PBEsol gives HfTa2CN2 [P-3m1] a volume of 11 Å³ per atom. MACE-MPA-0 (machine-learned potential) gives Zr6NbN7 [R-3m] (-1% biaxial strain in the (0001) plane) a volume of 12 Å³ per atom. LDA gives chromium sesquioxide [R-3c] a volume of 9 Å³ per atom. As measured, Cr2O3 (R-3c) has a volume of 9.64 Å³/atom (diffraction). PET-OMat-S (machine-learned potential) gives gold a volume of 18 Å³ per atom. Experimentally, it has a volume of 16.96 Å³/atom (diffraction). PBE predicts that manganese diselenide [Pa-3] (ferromagnetic) has a volume of 17 Å³ per atom. PET-OMAD-S+D3(BJ) (machine-learned potential) gives Sr2BiTaO6 [R-3] (+2% biaxial strain in the (0001) plane) a volume of 15 Å³ per atom. MACE-MPA-0 (machine-learned potential) predicts that ordered SnS1.25Se0.75 [R3m] has a volume of 25 Å³ per atom. PBE gives Ti2CdSi [Pmmm] a volume of 17 Å³ per atom. PET-OMat-S (machine-learned potential) gives BaPd2As2 [P4/mmm] (remark: doubtful: it relaxed to a cell whose proportions differ from the given one's by over 8%) a volume of 23 Å³ per atom. bond-order (force field) gives ordered CdSe0.375Te0.625 [Pm] (Pm atomic arrangement with 54% mixed pairs) a volume of 31 Å³ per atom. PBE predicts that InCrO3 [Pna21] (spins alternating (001) planes) has a volume of 11 Å³ per atom. PBE predicts that Pd6GeBi [R-3m] has a volume of 17 Å³ per atom. PBEsol predicts that Ti4C3 [R-3m] (+1.5% biaxial strain in the (10-10) plane) has a volume of 12 Å³ per atom. PBE+U predicts that ordered Mg0.5Zn0.5Te [P3m1] has a volume of 32 Å³ per atom. PET-OMAD-S (machine-learned potential) predicts that Ti3Mo5CN7 [Cm] ((010)-plane biaxial strain: +2.4%) has a volume of 10 Å³ per atom. PBE+D3(BJ) predicts that In2GaAlP4 [P1] (P1 order with 50% unlike pairs) has a volume of 23 Å³ per atom. PET-MAD-S 1.6 (machine-learned potential) predicts that TaWC2 [R-3m] ((10-10)-plane biaxial strain: -4.5%) has a volume of 10 Å³ per atom. PBE predicts that TiAl2 [Fm-3m] has a volume of 20 Å³ per atom. Experiment gives TiAl2 (Cmmm) a volume of 16.09 Å³/atom (diffraction). MACE-MPA-0 (machine-learned potential) gives SrPd2Ge2 [I4/mmm] (at 8 GPa) a volume of 19 Å³ per atom. MACE-MPA-0 (machine-learned potential) gives CaCd2ZnO4 [Cm] a volume of 16 Å³ per atom. BLYP predicts that titanium(III) nitride has a volume of 10 Å³ per atom. As measured, it has a volume of 9.51 Å³/atom (diffraction). PBEsol predicts that simple cubic elemental tin has a volume of 28 Å³ per atom. In the lab, Sn (I41/amd) shows a volume of 27.06 Å³/atom (298 K, diffraction). PBEsol gives BaCuPbO4 [I4mm] a volume of 14 Å³ per atom. CHGNet 0.3.0+D3(BJ) (machine-learned potential) predicts that ordered Sn0.5Si0.5O2 [Cmmm] ((100)-plane biaxial strain: +0.8%) has a volume of 10 Å³ per atom.